| compound | symmetry | case | theory | remark | result | experiment |
|---|---|---|---|---|---|---|
| B2 PdCu | Pm-3m, cubic | at 4 GPa | r2SCAN meta-GGA | - | lattice constant a 2.958 Å; calculated density 10.90 g/cm^3; average nearest-neighbor distance 2.562 Å; shortest bond length from Cu to its first coordination sphere 2.562 Å; maximum distance from Cu to its first-shell neighbors 2.562 Å; relative change in volume ΔV/V$_0$ -2.163 % | PdCu (CsCl type (B2), Pm-3m) at ambient pressure: a = 2.995 Å |
| MgCN2 | R-3m | +2% biaxial strain in the (0001) plane | evGW@r2SCAN | - | theoretical lowest direct bandgap 7.256 eV | - |
| ordered Cd$_{0.4}$Zn$_{0.6}$O | Cm, monoclinic | +1.2% uniaxial strain along [100] | r2SCAN meta-GGA | - | mean atomic volume 13 A^3/atom | - |
| zinc telluride (ZnTe) | P6$_4$22, hexagonal | +0.75% uniaxial strain along [0001] | Stillinger-Weber (force field) | doubtful: it relaxed to a cell whose proportions differ from the given one's by over 8%; without LO-TO splitting | maximum zone-center phonon frequency (no LO-TO splitting) 237 cm-1 | unstrained ZnTe (F-43m): highest zone-centre phonon = 176.8 cm⁻¹ (inelastic neutron scattering at room temperature) |
| LaPd2Sb | R-3m | - | WC | - | DOS near E$_F$ (about ±0.2 eV) 0.398 states/eV per atom; Fermi-surface average of v$_F$ 6.144 10⁵ m/s | - |
| TaNb$_6$Au | Pm-3, cubic | - | HSE06 hybrid DFT | doubtful: the average over energy may be far from the value at the Fermi level itself, and can even change the other way | DOS near E$_F$ (about ±0.2 eV) 1.085 states/eV per atom | - |
| BaCaNi | P2$_1$/m, monoclinic | +2% uniaxial strain along [100], other dimensions held | GAM | - | strain-induced change in total energy 0.949 meV/atom; uniaxial stress (tension positive) 0.574 GPa | - |
| KSmTe$_2$ | R-3m, rhombohedral | - | SevenNet-l3i5 (machine-learned potential) | - | formation energy from the elements -1.4 eV per atom | - |
| Cd$_2$SnSeS$_3$ | Cm, monoclinic | - | DFT (PBEsol) | - | mean atomic volume 27 A^3/atom | - |
| Pb$_5$SnS$_6$ | P-3m1, trigonal | - | PET-MAD-S 1.6 (machine-learned potential) | - | formation energy from the elements -0.7 eV per atom | - |
| RbLiCdTe$_2$ | I-4m2, tetragonal | - | PET-OMAD-S (machine-learned potential) | - | modulus of rigidity (Hill average) 10.33 GPa; VRH-averaged elastic modulus E 26.40 GPa; elastic constant C$_{11}$ 44.37 GPa; elastic constant C$_{12}$ 7.42 GPa; elastic constant C$_{13}$ 11.04 GPa; elastic constant C$_{33}$ 31.47 GPa | - |
| SrMgTi$_2$N$_4$ | P4mm, tetragonal | - | PET-OMat-S (machine-learned potential) | - | mean atomic volume 14 A^3/atom | - |
| ordered Mg$_{0.25}$Cd$_{0.25}$Hg$_{0.5}$Se | I-42m, tetragonal | -1.6% uniaxial strain along [100] | DFT (PBEsol) | without LO-TO splitting | maximum zone-center phonon frequency (no LO-TO splitting) 272 cm-1 | - |
| ordered Ba$_{0.5}$Sr$_{0.25}$Ca$_{0.25}$ | Pmmm, orthorhombic | - | PET-MAD-S 1.6 (machine-learned potential) | - | bulk modulus B 12 GPa | - |
| Pt2AuZn3 | P4/mmm | at 1.5 GPa | r2SCAN meta-GGA | - | lowest Γ-point phonon frequency excluding acoustic modes (imaginary reported as negative) 44.61 cm-1 | - |
| CaMgPd$_2$Ge$_2$ | P-3m1, trigonal | - | MS2 | - | DOS near E$_F$ (about ±0.2 eV) 0.414 states/eV per atom | - |
| ordered InAs$_{0.2}$Sb$_{0.8}$ | I-4m2, tetragonal | - | r2SCAN meta-GGA | - | calculated density 5.570 g/cm^3; average nearest-neighbor distance 2.791 Å; lattice constant a 4.590 Å; lattice parameter c 32.16 Å; ⟨d$_{NN}$⟩ (In site, 4-fold coordination) 2.803 Å | - |
| BaMnGe | P4/nmm, tetragonal | -3% biaxial strain in the (100) plane, other dimensions held | r2SCAN meta-GGA | - | theoretical energy gap 0.0 eV | - |
| ThGeSe | I4/mmm, tetragonal | - | rMS-RPBEl | - | DOS near E$_F$ (about ±0.4 eV) 0.215 states/eV per atom | - |
| ordered In$_{0.25}$Al$_{0.75}$P$_{0.5}$As$_{0.5}$ | Cmm2, orthorhombic | - | HSE06 hybrid DFT | - | formation energy from the elements -0.6 eV per atom | - |
| MoFe$_3$ | I4/mmm, tetragonal | - | SCAN+rVV10 | doubtful: it relaxed to a cell whose proportions differ from the given one's by over 8% | net spin moment 1.5 μB per atom | - |
| ordered Na$_{0.5}$Li$_{0.5}$TaS$_2$ | P-3m1, trigonal | - | LDA+SOC | - | lowest Γ-point phonon frequency excluding acoustic modes (imaginary reported as negative) 47.37 cm-1 | - |
| Tl$_2$AsF$_5$ | I4mm, tetragonal | - | DFT (PBEsol) | - | lowest Γ-point phonon frequency excluding acoustic modes (imaginary reported as negative) -26.77 cm-1; average ε$_∞$ 3.067; zero-frequency electronic refractive index (directional average) 1.751; n$_e$ − n$_o$ -0.004 | - |
| GaInAsBi | P3m1, trigonal | on the lattice of GaInAsSb | HSE06 hybrid DFT | - | theoretical energy gap 0.0 eV | - |
| Hf$_2$MoRu | P4/mmm, tetragonal | - | DFT (PBEsol) | - | bulk modulus B 192 GPa | - |
| FeCoSn2Si2 | C2 | - | WC | - | DOS near E$_F$ (about ±0.4 eV) 0.716 states/eV per atom | - |
| Ag$_2$Au$_2$SnPbO$_4$ | C2, monoclinic | - | r2SCAN meta-GGA | doubtful | static ε$_r$ 14 | - |
| Cd$_4$Hg$_2$STe$_5$ | P3m1, trigonal | +2% biaxial strain in the (0001) plane, other dimensions held | HSE06 hybrid DFT | - | theoretical lowest direct bandgap 0.422 eV; strain-induced change in total energy 7.751 meV/atom; average in-plane normal stress (+ tensile, − compressive) 1.753 GPa | - |
| CsErS$_2$ | R-3m, rhombohedral | +2.4% biaxial strain in the (0001) plane | r2SCAN meta-GGA | - | maximum local spin moment 2.787 μB | - |
| TaNi2Cu | I-4m2 | - | r2SCAN+rVV10 | - | DOS near E$_F$ (about ±0.2 eV) 0.918 states/eV per atom; Fermi-surface average of v$_F$ 1.988 10⁵ m/s | - |
| Y$_2$GeC | R-3m, rhombohedral | - | PET-OMat-S (machine-learned potential) | - | lowest Γ-point phonon frequency excluding acoustic modes (imaginary reported as negative) 93.62 cm-1 | - |
| SrMgSb | I4/mmm, tetragonal | - | PET-OMat-S (machine-learned potential) | - | formation energy from the elements -0.7 eV per atom | - |